Benchmark for PaBr4 (I41/amd)

### Formation energy
| source | value | notes |
|---|---|---|
| r2SCAN+rVV10 | -1.684 eV/atom | calculated |
| r2SCAN | -1.715 eV/atom | calculated |
| measured | -824 kJ/mol, or -1.708 eV/atom | formation enthalpy, 298 K |
| measured | -826.9 kJ/mol, or -1.714 eV/atom | formation enthalpy, 298 K, solution calorimetry |
| measured | -197 kcal/mol, or -1.709 eV/atom | formation enthalpy, single crystal, 298 K |
| measured | -826 kJ/mol, or -1.71 eV/atom | formation enthalpy, 298 K |

### Lattice constant c
| source | value | notes |
|---|---|---|
| PBEsol | 7.931 Å | calculated |
| measured | 7.957 Å | diffraction |

### Density
| source | value | notes |
|---|---|---|
| PBEsol | 6.012 g/cm³ | calculated |
| r2SCAN | 5.69 g/cm³ | calculated |
| r2SCAN+rVV10 | 5.86 g/cm³ | calculated |
| measured | 5.9 g/cm³ | 298 K |

### Volume
| source | value | notes |
|---|---|---|
| r2SCAN+rVV10 | 31.21 Å³/atom | calculated |
| SevenNet-l3i5 (machine-learned potential) | 32.78 Å³/atom | calculated |
| MACE-MPA-0 (machine-learned potential) | 32.55 Å³/atom | calculated |
| r2SCAN | 32.17 Å³/atom | calculated |
| PBEsol | 30.41 Å³/atom | calculated |
| measured | 30.98 Å³/atom | diffraction |

### Lattice constant a
| source | value | notes |
|---|---|---|
| PBEsol | 8.757 Å | calculated |
| measured | 8.824 Å | diffraction |